[WC] C14 ScFe2 (space group P63/mmc): N(E) within ~0.4 eV of E_F = 0.882 states/eV per atom, spin polarization around the Fermi energy = 5.31 %, maximum spin magnetic moment on a single atom = 1.505 Bohr magnetons
[PET-OMat-S+D3(BJ) (machine-learned potential)] Sb4 Se3 Te3 (space group No. 10): E_f = -0.20 eV atom⁻¹
[DFT (PBEsol)] Ba2 C1 Li2 S1 (11-20) surface (space group No. 187), 8.3 Å film: CBM depth below vacuum = 2.12 eV
[DFT (PBEsol)] Ag1 Se1 (0 1 0) surface (space group No. 15), 8.2 Å film (remark: doubtful: it includes the strain energy of another functional's geometry): surface energy σ = 0.66 J/m^2
[MACE-MPA-0 (machine-learned potential)] Ba1 O6 Sn1 Sr1 Ti1 (space group No. 47): VRH shear modulus G = 88.21 GPa, E_VRH = 220.9 GPa, highest Gamma-point phonon wavenumber of the calculated cell = 705.4 cm-1
[AM05] Mg1 O4 Si1 Zn1 (space group No. 74), Sb-on-Mg substitution, 1 in 4: total spin moment m_s of the cell = 1 Bohr magnetons, maximum spin magnetic moment on a single atom = 0.479 Bohr magnetons
[DFT (PBEsol)] HfTe2 (hafnium ditelluride), neutral antisite Te on the Hf sublattice in a sheet, 36-atom cell, Hf-rich: formation enthalpy = 4.37 eV
[DFT (r2SCAN)] delta-titanium dihydride (space group No. 225), O-on-H substitution, 1 in 16: N(E) within ~0.4 eV of E_F = 0.440 states/eV per atom
[DFT (r2SCAN)] Sn (space group Fm-3m), neutral H interstitial, 27-atom cell, from the pure elements (remark: doubtful): formation enthalpy = 0.76 eV
[TPSS] GaSb (gallium antimonide), (1 1 0) face, 13.2 Å film (remark: doubtful: it includes the strain energy of another functional's geometry): surface energy σ = 0.45 J/m^2
[PET-MAD-S 1.6 (machine-learned potential)] Hf1 N2 Ti1 (1 1 0) surface (space group No. 123), 4.3 Å film: surface energy σ = 1.49 J/m^2
[PET-MAD-S 1.6+D3(BJ) (machine-learned potential)] CuAu-type InGaP2: VRH shear modulus G = 39.41 GPa, E_VRH = 100.5 GPa, energy of mixing ΔE_mix (reference states: InP and GaP, both in space group F-43m) = 26.23 meV/atom, Poisson's ratio (Hill) = 0.274, v_L (polycrystal) = 5.285 km s⁻¹, polycrystalline transverse sound velocity = 2.946 km s⁻¹
[rev-vdW-DF2] S2 Se2 Sn1 Ti1 (space group No. 8), ultrathin sheet, 1 layer: N(E) within ~0.2 eV of E_F = 0.211 states/eV per atom
[DFT (PBEsol)] HfTiO4 (hafnium titanate) (space group No. 11): length of lattice vector a = 6.175 Å, b = 3.849 Å, unit-cell edge length c = 9.274 Å
[PET-MAD-S 1.6 (machine-learned potential)] Bi1 Ga1 Mg4 (space group No. 166): E_f = -0.23 eV atom⁻¹
[DFT (PBEsol)] Ge4 Ni1 Ru1 (space group No. 166), neutral Ru vacancy, 24-atom cell, from the pure elements: formation enthalpy = 0.92 eV
[CHGNet 0.3.0 (machine-learned potential)] θ-aluminum oxide (1 1 0) surface (space group No. 12), 8.6 Å film: surface energy σ = 1.52 J/m^2 [experiment: Al2O3 (phase not stated): mean surface energy 0.905 J/m² (face)]
[SevenNet-l3i5 (machine-learned potential)] Li2AgIn (space group F-43m): V/N = 18.1 Å³ per atom [experiment: volume 17.74 Å³/atom (diffraction)]
[PBE0@PBE] HfMoN2O2 (space group C2/m), (110) surface, 11.2 Å film (remark: doubtful: the cells may differ in a second way, such as a distortion that only some of them made, so their differences needn't come from the stated change): calculated minimum direct band gap = 3.579 eV
[MACE-MPA-0 (machine-learned potential)] Mo2 Si6 W1 (0 0 1) surface (space group No. 21), 13.2 Å film: surface energy σ = 2.03 J/m^2
[DFT (PBE)] C2 Sc1 Ta1 (space group No. 166), neutral antisite Ta on the Sc sublattice, 28-atom cell, from the pure elements: formation enthalpy = -0.35 eV
[DFT (PBE)] Lu2O3 (lutetia), (0001) slab, about 12 Å thick, with Se for the outermost O: CBM depth below vacuum = 4.86 eV
[DFT (PBE)] Al2 Ga1 In1 P4 (space group No. 111), neutral Li at an interstitial site, 32-atom cell: maximum host-atom displacement = 0.091 Å
[DFT (LDA)] Hf1 N3 Ti1 Zr1 (space group No. 156), neutral N interstitial, under +1.5% of biaxial strain in the (0001) plane, 24-atom cell, from the pure elements (remark: doubtful: it includes the strain energy of another functional's geometry): formation enthalpy = 2.39 eV
[PBE0@PBE] Cd3 Ga2 O8 Sn1 (space group No. 8): calculated energy band gap = 2.54 eV
[DFT (LDA)] wurtzite InP (space group P63mc), (10-10) surface, 7.3 Å film: surface energy σ = 0.69 J/m^2 [experiment: InP (F-43m): surface energy 0.86 J/m² ((110) face, fracture surface energy)]
[DFT (r2SCAN)] C2 Hf2 N1 Nb2 P1 (space group No. 139), neutral P vacancy, 32-atom cell: average outward displacement of the defect's nearest neighbors = -0.109 Å, maximum host-atom displacement = 0.133 Å
[MACE-MPA-0 (machine-learned potential)] C1b MnCoSb (1 1 0) surface, 4.1 Å film: surface energy σ = 1.18 J/m^2
[rVV10] Se4 Te2 Zr3 (space group No. 156), neutral Se vacancy (site 3 of 4), 36-atom cell, from the pure elements: formation enthalpy = 3.58 eV
[DFT (PBEsol)] InAlGaAs3 (space group C2221): E_f = -0.30 eV atom⁻¹
[DFT (PBE)] CsRbAu2Se2, (010) film, about 11 Å thick (on the ordered crystal's own axes): length of lattice vector a = 7.278 Å, b = 8.678 Å, average distance from each atom to its closest neighbor = 2.816 Å, separation of the outermost nuclei along the surface normal = 7.361 Å
[PBE0@PBE] Al1 Ga2 N1 P2 (1 0 0) surface (space group No. 44), 7.3 Å film: ionization potential (IP) = 6.00 eV